Simulation summary

Q: What does r2SCAN meta-GGA give for L21 MnPd₂Ge?
A: The density is 9.55 g/cm³, the energy above competing phases is 63 meV/atom, the cohesive energy is 4.25 eV/atom and the states at Fermi level is 0.41 per eV per atom.

Q: What does r2SCAN meta-GGA give for orthorhombic Ru₆La₂CaP₆ in Immm, orthorhombic?
A: The spread of the superconducting gap over the Fermi surface in r2SCAN, with any correction for spin-orbit coupling is 97 %, the London penetration depth without defects in r2SCAN, with any correction for spin-orbit coupling is 76 nm, the coherence length without defects in r2SCAN, with any correction for spin-orbit coupling is 208 nm, the product of λ and the phonons' mean square energy in r2SCAN, with any correction for spin-orbit coupling is 286 meV² and the logarithmic mean energy of the phonons that couple in r2SCAN, with any correction for spin-orbit coupling is 14.6 meV.

Q: What does G0W0 from r2SCAN give for tetragonal Ga₄RhNi₃ in P4/mmm, tetragonal?
A: The lifetime of electrons at 2 eV by G0W0 is 11.0 fs, the inelastic mean free path of electrons at 2 eV by G0W0 is 7.9 nm, the inelastic mean free path of electrons at 5 eV by G0W0 is 3.1 nm, the lifetime of holes at 2 eV by G0W0 is 5.0 fs and the inelastic mean free path of holes at 2 eV by G0W0 is 0.8 nm.

Q: What does phonons at Γ and the response to a field (r2SCAN+rVV10) give for tetragonal SnAl₄Sb₂Se in I4̄2m, tetragonal?
A: The static permittivity, as AMSET was given it is 12.8 and the polar phonon's effective energy is 35 meV.

Task: estimate the r2SCAN meta-GGA result for La2O2Te in I4/mmm.
Answer: electronic permittivity 6.18, lowest optical vibration at Γ 72 cm⁻¹, highest vibration at Γ, with the longitudinal shift 522 cm⁻¹, lowest polar vibration 72 cm⁻¹ and static birefringence 0.84

Task: estimate the G0W0 from r2SCAN (with r2SCAN's spin-orbit coupling added) result for rhombohedral LaRbS₂ in R3̄m, rhombohedral.
Answer: theoretical least direct gap by G0W0 with spin-orbit coupling 4.35 eV and theoretical excess of the least direct gap over the band gap by G0W0 with spin-orbit coupling 0.27 eV

Q: What does r2SCAN meta-GGA give for tetragonal BeZn₃S₄ in I4̄2m, tetragonal?
A: The density is 3.81 g/cm³, the energy above competing phases is 12 meV/atom and the cohesive energy is 3.53 eV/atom.

Task: estimate the r2SCAN+rVV10 result for a (510)-oriented orthorhombic SnIn₅Sb₃Te surface in C222₁, orthorhombic.
Answer: surface energy 0.5 J/m²

Q: What does r2SCAN+rVV10 give for hexagonal SrAs₂O₆ in P6₃/mcm, hexagonal?
A: The formation energy is -2.0 eV per atom.

Q: What does Eliashberg theory (on r2SCAN's linear response, with PBEsol's spin-orbit correction) give for hexagonal InPa in P6̄m2, hexagonal?
A: The Sommerfeld coefficient γ in r2SCAN, with any correction for spin-orbit coupling is 7.59 mJ/(mol K²), the superconducting temperature by anisotropic Eliashberg theory in r2SCAN, with any correction for spin-orbit coupling is 0.0 K, the electron-phonon coupling λ is 0.30, the superconducting temperature by isotropic Eliashberg theory is 0.0 K, the product of λ and the phonons' mean square energy in r2SCAN, with any correction for spin-orbit coupling is 46 meV² and the logarithmic mean energy of the phonons that couple in r2SCAN, with any correction for spin-orbit coupling is 11.3 meV.

Task: estimate the HSEsol result for fergusonite NbLaO₄ (remark: without LO-TO splitting).
Answer: highest zone-center phonon frequency 825 cm⁻¹
In experiments on NbLaO4 (C2/c), the highest zone-centre phonon is 803 cm⁻¹ (at room temperature, by Raman spectroscopy, on a polycrystal).

Q: What does r2SCAN, from the Fermi surface give for rhombohedral SnRh₃Sr₂ in R3̄m, rhombohedral?
A: The mean plasma frequency is 3.87 eV.